Calculated properties

Q: What does PET-MAD-S 1.6 (machine-learned potential) give for C15 NbCo$_2$ ((001)-plane biaxial strain: -2%)?
A: The average volume per atom is 12.1 A^3/atom.
As measured, unstrained NbCo2 (Fd-3m) has a volume of 12.95 Å³/atom (diffraction).